Computed values

crystal, symmetry, functional, volume per atom [Å^3/atom], expt.
tetragonal Se, I4_1/acd, DFT-PBE, 50.9, "Se (P21/c): volume = 29.25 Å³/atom (150 K, diffraction)"
trigonal Cu3ScS3, P-31m, DFT-r2SCAN, 16.2, -